{"compound": "tetragonal CsAuBr3 perovskite", "system": "geometry: r2SCAN-rVV10", "measured": "band gap = 1.6 eV (optical measurement)", "method": "r2SCANh", "calculated min. direct gap [eV]": 0.79}
{"compound": "SiS2-type beryllium chloride", "method": "r2SCAN+rVV10", "calculated min. direct gap [eV]": 7.21}
{"compound": "orthorhombic barium tetratitanate", "space_group": "No. 59", "method": "r2SCAN+D3", "calculated min. direct gap [eV]": 3.50}
{"compound": "c-zirconium(IV) nitride", "space_group": "No. 220", "measured": "band gap = 1.6 eV (cubic (c-Zr3N4))", "method": "revPBE+D3", "calculated min. direct gap [eV]": 0.81}
{"compound": "bytízite (Cu3SbSe3)", "system": "r2SCAN-optimized structure", "method": "PBE0", "calculated min. direct gap [eV]": 2.16}
{"compound": "rocksalt strontium selenide", "measured": "smallest direct gap = 4.47 eV (NaCl type, single crystal, 2 K, direct gap at X point)", "method": "PBEsol", "calculated min. direct gap [eV]": 2.63}
{"compound": "orthorhombic silicon diselenide", "space_group": "No. 72", "method": "r2SCANh", "calculated min. direct gap [eV]": 3.10}
{"compound": "chalcopyrite copper aluminium diselenide", "measured": "band gap = 2.6 eV", "method": "revTPSS", "calculated min. direct gap [eV]": 1.14}